Compound & Space group & Case & Functional & Remark & Result & lab value \\
\hline
Ga2Al4P3As3 & Pmm2 & - & DFT-LDA & - & calculated max. energy gap near E_F 1.286 eV; calculated energy gap between occupied and unoccupied states 1.286 eV & - \\
calcium metastannate & No. 148 & Mo on the Sn site, substituted fraction x = 1/6 & HSE06 hybrid DFT & - & calculated max. energy gap near E_F 2.055 eV; M_tot per cell 2 μ_B; maximum local spin moment 1.684 μ_B & undoped CaSnO3 (R-3): band gap = 4.4 eV (powder, optical absorption) \\
LiNbO3-type lithium metatantalate & - & - & DFT-LDA & - & calculated max. energy gap near E_F 3.689 eV; calculated energy gap between occupied and unoccupied states 3.689 eV & band gap = 4.7 eV \\
Pd2AgS3 & No. 164 & - & PBEsol0 & - & calculated max. energy gap near E_F 1.042 eV; calculated energy gap between occupied and unoccupied states 1.042 eV & - \\
Hg3Zn2Te5 & F222 & - & HSEsol & - & calculated max. energy gap near E_F 0.689 eV; calculated energy gap between occupied and unoccupied states 0.689 eV & - \\
magnesium orthovanadate & No. 64 & Fe on the Mg site (site 2 of 2), substituted fraction x = 1/6 & HSE06 hybrid DFT & doubtful & calculated max. energy gap near E_F 1.975 eV & undoped Mg3V2O8 (Cmce): optical gap = 3.85 eV (fundamental absorption boundary, optical absorption) \\
delafossite copper aluminum dioxide & No. 166 & - & TASK & - & calculated max. energy gap near E_F 2.725 eV; calculated energy gap between occupied and unoccupied states 2.725 eV & - \\
yttrium oxytelluride & No. 139 & neutral interstitial H atom, calculated in a cell of 25 atoms & HSE06 hybrid DFT & - & calculated max. energy gap near E_F 2.209 eV; calculated energy gap between occupied and unoccupied states 0.000 eV & - \\
Rb2BaSn2Se4 & No. 12 & Sb on the Se site (6-fold site), substituted fraction x = 1/12 & MS1 & - & calculated max. energy gap near E_F 0.596 eV; calculated energy gap between occupied and unoccupied states 0.000 eV & - \\
ordered Mg0.25Cd0.25Zn0.5O & No. 160 & In on the Cd site, substituted fraction x = 1/4 & GGA-PBEsol & - & calculated max. energy gap near E_F 0.290 eV; calculated energy gap between occupied and unoccupied states 0.000 eV & - \\
LiAg2SbS4 & No. 82 & neutral vacancy on the S sublattice, calculated in a cell of 32 atoms & HSE06 hybrid DFT & - & calculated max. energy gap near E_F 1.738 eV; calculated energy gap between occupied and unoccupied states 1.738 eV & - \\
K2NaIrH6 & Fm-3m & Ti substituting for Ir, 1 in 4 & DD-PBE0 & doubtful & calculated max. energy gap near E_F 4.364 eV & - \\
ordered Cd0.5Zn0.5Se0.5Te0.5 & No. 31 & - & r2SCAN meta-GGA & - & calculated max. energy gap near E_F 0.880 eV; calculated energy gap between occupied and unoccupied states 0.880 eV & - \\
scheelite-type barium tungsten oxide & - & Se on the O site, 6.25% Se substitution & DD-RSH-CAM+SOC & - & calculated max. energy gap near E_F 5.683 eV; calculated energy gap between occupied and unoccupied states 5.683 eV & - \\
ordered In0.625Al0.375Sb & No. 6 & neutral vacancy on the In sublattice (site 4 of 5), calculated in a cell of 32 atoms & HSE06 hybrid DFT & - & calculated max. energy gap near E_F 0.768 eV; calculated energy gap between occupied and unoccupied states 0.000 eV & - \\
Pb7S3Se4 & No. 8 & neutral Pb self-interstitial, calculated in a cell of 42 atoms & GGA-PBEsol & - & calculated max. energy gap near E_F 0.203 eV; calculated energy gap between occupied and unoccupied states 0.000 eV & - \\